Computed values

Within rigid-ion Morse (force field), Ba2TiSnO6 (space group Fm-3m) (at 2 GPa) is found to have a lowest q = 0 optical phonon frequency ν_opt (minus sign if imaginary) of 127.7 cm⁻¹. Within r2SCAN, InSc2N3 (space group I4/mmm) is found to have a VRH shear modulus G of 136.4 GPa, an E_VRH of 334.1 GPa, a stiffness matrix element C11 of 407.6 GPa, a stiffness matrix element C12 of 78.69 GPa and a stiffness matrix element C13 of 126.5 GPa. InAlO3 (space group P63/mmc) (+1.5% biaxial strain in the (0001) plane) was studied in r2SCAN, where its cell parameter a equals 3.302 angstrom, its lattice parameter c equals 11.73 angstrom, its density equals 5.692 g/cc, its average nearest-neighbour interatomic distance equals 1.937 angstrom, its minimum first-shell distance around O equals 1.865 angstrom and its first-shell O bond distance (max.) equals 1.906 angstrom. ZnSnS2 (space group No. 99) was studied in LDA, where its volume equals 20.7 Å3/atom. beta-Y2Si2O7 (space group C2/m) (+3% biaxial strain in the (001) plane, other dimensions held) was studied in PET-MAD-S 1.6+D3(BJ) (machine-learned potential), where its strain energy equals 23.63 meV per atom and its mean biaxial stress (tension positive) equals 9.218 GPa. Within GW (G0W0@PBE), β-tellurium trioxide (pressure: 15 GPa) is found to have a computed smallest direct gap of 3.280 eV. GeAl2Te4 (space group No. 166) was studied in rev-vdW-DF2, where its E_form equals -0.09 eV/atom. Within SevenNet-l3i5+D3(BJ) (machine-learned potential), Cs2CdZnO3 (space group No. 7) is found to have a lowest q = 0 optical phonon frequency ν_opt (minus sign if imaginary) of 45.62 cm⁻¹. Within PBE, Sc5Al2N7 (space group No. 12) (remark: doubtful: it includes the strain energy of another functional's geometry) is found to have an E_form of -1.84 eV/atom. Within GW (G0W0@LDA), rubidium chloride (space group No. 221) (uniaxial [110] strain of +3.6%) is found to have a computed smallest direct gap of 7.770 eV. In the lab, unstrained RbCl (NaCl type, Fm-3m) shows a band gap of 8.2 eV. Within PBE, AlCu (space group No. 129) (using the NiCu cell parameters) is found to have a density of states within about 0.2 eV of the Fermi energy of 0.338 states/eV per atom, an average electron speed at the Fermi level of 8.377 10⁵ m/s, a direction-averaged Drude plasma frequency of 8.505 eV, an intraband plasma energy for polarisation parallel to the basal plane of 9.065 eV, a c-axis unscreened plasma energy of 7.259 eV and a ρ0λ averaged over transport directions of 6.911 10⁻¹⁶ Ω m². Within PBE0@PBE, zinc-blende boron phosphide is found to have a computed band gap of 2.63 eV. As measured, it has a band gap of 2.1 eV. AgCuGa (space group R3m) was studied in LDA, where its average electron speed at the Fermi level equals 10.26 10⁵ m/s. Sr2Ni2Sn (space group No. 15) was studied in PBE, where its net magnetization equals 0.00 μB/atom. Within PBE, CsPbCl2Br (space group No. 123) (-1.2% equibiaxial strain in (100)) is found to have a volume of 38.9 Å3/atom. Within r2SCAN, CaF2-type cobalt disilicide (uniaxial [111] strain of +1%) is found to have a lowest q = 0 optical phonon frequency ν_opt (minus sign if imaginary) of 332.8 cm⁻¹. Hg6SeTe5 (space group No. 156) (+3.6% shear deformation between [1-100] and [0001]) was studied in Stillinger-Weber (force field), where its strain energy equals 1.764 meV per atom and its tangential stress equals 0.478 GPa. Fe2OS (space group No. 187) (pressure: 10 GPa) was studied in PBEsol, where its net magnetization equals 0.67 μB/atom. titanium monosilicide (space group No. 65) (uniaxial [001] strain of -1%) was studied in PBEsol, where its cell parameter a equals 3.622 angstrom, its cell length b equals 4.150 angstrom, its lattice parameter c equals 3.751 angstrom, its density equals 4.475 g/cc, its average nearest-neighbour interatomic distance equals 2.607 angstrom and its minimum first-shell distance around Ti equals 2.607 angstrom. As measured, unstrained TiSi (Pnma) has a density of 4.21 g/cm³ (X-ray). YIn2Cu3O6 (space group No. 12) (uniaxial [001] strain of +2.4%) was studied in PBEsol, where its strain energy equals 2.840 meV per atom and its tension-positive uniaxial stress equals 2.929 GPa. Within PBE, B2 IrAl (space group Pm-3m) is found to have a VRH Poisson's ratio of 0.329, a longitudinal sound velocity vl (polycrystalline) of 5.134 km/s, a polycrystalline transverse sound velocity of 2.592 km/s and a θD from elastic constants of 361.3 K. Within PBE, Fe9Pt2Pd (space group P4/mmm) is found to have a net magnetization of 2.11 μB/atom. Within rev-vdW-DF2, SnMoS2Te2 (space group P3m1) is found to have a cell parameter a of 3.241 angstrom, a lattice parameter c of 15.44 angstrom, a density of 6.313 g/cc and an average nearest-neighbour interatomic distance of 2.839 angstrom. Sr2MnO4 (space group I4/mmm) (+1.6% biaxial strain in the (001) plane, other dimensions held) was studied in CHGNet 0.3.0 (machine-learned potential), where its strain energy equals 3.217 meV per atom and its mean biaxial stress (tension positive) equals 2.382 GPa. Ga3Sc2AlPN5 (space group P3) was studied in LDA, where its me* equals 0.86 m0. Cd3HgZn2Se6 (space group No. 156) (+1.5% equibiaxial strain in (0001)) was studied in PBE, where its cell parameter a equals 4.327 angstrom, its lattice parameter c equals 20.89 angstrom, its density equals 5.599 g/cc, its average nearest-neighbour interatomic distance equals 2.597 angstrom, its minimum first-shell distance around Hg equals 2.693 angstrom and its first-shell Hg bond distance (max.) equals 2.704 angstrom. Within PBE+D3(BJ), SbInSe2Te (space group R3m) is found to have a volume of 27.5 Å3/atom. Within LDA, Mn5CdS (space group No. 123) (remark: doubtful: it includes the strain energy of another functional's geometry) is found to have an E_form of 0.12 eV/atom. LiPdGa2 (space group No. 225) (pressure: 5 GPa) was studied in PET-OMat-S (machine-learned potential), where its lowest q = 0 optical phonon frequency ν_opt (minus sign if imaginary) equals 157.4 cm⁻¹. NiAs-type molybdenum mononitride (uniaxial [1-100] strain of +1%) was studied in PBE, where its volume equals 10.1 Å3/atom. As measured, unstrained MoN (P63mc) has a volume of 10.01 Å³/atom (diffraction). TiSi3C4 (space group No. 6) (pressure: 3 GPa) was studied in PBEsol, where its cell parameter a equals 5.376 angstrom, its cell length b equals 2.764 angstrom, its lattice parameter c equals 5.867 angstrom, its density equals 3.496 g/cc, its average nearest-neighbour interatomic distance equals 1.768 angstrom and its mean distance between the titanium site and the 4 closest atoms equals 2.107 angstrom. cadmium tetraphosphide (space group No. 92) was studied in LDA, where its directional harmonic mean hole mass ⟨1/mh*⟩⁻¹ equals 1.058 m0.